Calculated properties

* orthorhombic Mg2ZrO4 (Pbam): MACE-MPA-0 (machine-learned potential) volume 12.0 Å3/atom
* rhombohedral Hf2N (R-3m): RPA@r²SCAN energy relative to the P-3m1 phase 95.24 meV/atom
* TaRu3Si2 (P4/mmm): r2SCAN meta-GGA volume 13.4 Å3/atom
* tetragonal InGa2Al2As5 (I-4m2), -1.5% uniaxial deformation along [110]: r2SCAN meta-GGA strain energy per atom 1.255 meV/atom, stress along the uniaxial loading direction (positive for tension) -1.104 GPa
* MnNi3S4 (P-43m), -0.75% biaxial strain in the (110) plane: r2SCAN meta-GGA average DOS within approximately ±0.2 eV of the Fermi level 0.520 states/eV per atom, strain energy per atom 0.761 meV/atom, average in-plane stress (tensile positive) -0.966 GPa
* rhombohedral InGa2AlO6 (R-3), biaxially strained by +1.5% in the (0001) plane: r2SCAN meta-GGA ε(0) 14.1
* MoPd3 (Pmm2): mBEEF average DOS within approximately ±0.2 eV of the Fermi level 1.079 states/eV per atom, Fermi-surface average of vF 3.161 10⁵ m/s
* tetragonal KAg2SbSe4 (I-42m), biaxially strained by +1% in the (100) plane, cell otherwise fixed: HISS calculated minimum vertical band gap 2.289 eV, strain energy per atom 1.117 meV/atom, average in-plane stress (tensile positive) 0.592 GPa
* triclinic Na2CdZn3AlGaS8 (P1): MACE-MPA-0 (machine-learned potential) lowest Γ-point phonon frequency excluding acoustic modes (imaginary reported as negative) 55.68 1/cm
* Cd4SeS3 (P-43m): PET-OMAD-S+D3(BJ) (machine-learned potential) volume 24.8 Å3/atom
* rhombohedral Hg2Zn3STe4 (R3m): HSE06 hybrid DFT calculated electronic band gap 0.48 eV
* hexagonal SrF2 (P-62m): r2SCAN meta-GGA ε(0) 10.0; vs lab value: SrF2 (Fm-3m): static permittivity 6.5 (300 K, at 500 Hz-100 GHz)
* trigonal SnGe2STe2 (P3m1): PET-OMAD-S (machine-learned potential) ΔEf -0.21 eV/atom
* monoclinic Mg2Cd2Te3S (Pm): r2SCAN meta-GGA hole effective mass (harmonic mean over directions) 0.343 m_e, highest Gamma-point phonon wavenumber of the calculated cell 314.2 1/cm, mixing energy relative to MgCdTe2 and MgCdS2 in the Pm structure 3.875 meV/atom
* tetragonal NaLiSc2Te4 (I-4): HSE06 hybrid DFT lowest Γ-point phonon frequency excluding acoustic modes (imaginary reported as negative) 40.80 1/cm
* monoclinic SrNb2Se6 (C2/m): SevenNet-0 (machine-learned potential) (remark: without LO-TO splitting) highest Γ-point phonon frequency 277 1/cm
* rhombohedral BaSrTe2 (R-3m), -1.5% uniaxial deformation along [11-20]: SG4 strain energy per atom 1.061 meV/atom, stress along the uniaxial loading direction (positive for tension) -0.572 GPa
* MgGeO3 (P21/m): rVV10 volume 12.4 Å3/atom; vs lab value: MgGeO3 (C2/c): volume 10.88 Å³/atom (293 K, diffraction)
* rhombohedral KN3 (R-3m), +6.75% shear, axes [1-100] and [11-20]: HSE06 hybrid DFT calculated electronic band gap 5.41 eV
* orthorhombic Ca2MoCuN2 (Pmmm): DFT (PBEsol) (remark: doubtful: it relaxed to a cell whose proportions differ from the given one's by over 8%; without LO-TO splitting) highest Γ-point phonon frequency 785 1/cm
* orthorhombic V6Ga2C (Immm): DFT (PBEsol) (remark: doubtful: the cell's symmetry or starting geometry may have kept it from a lower structure) average DOS within approximately ±0.2 eV of the Fermi level 0.830 states/eV per atom
* trigonal BaZnO2 (P3121), -1% uniaxial deformation along [1-100]: r²SCAN+rVV10 calculated minimum vertical band gap 2.813 eV
* tetragonal Ag2CuAsTe4 (I-4): MACE-MPA-0 (machine-learned potential) lowest Γ-point phonon frequency excluding acoustic modes (imaginary reported as negative) 29.41 1/cm
* hexagonal Ti6AgSn (P-6m2): DFT (PBEsol) lowest Γ-point phonon frequency excluding acoustic modes (imaginary reported as negative) 92.68 1/cm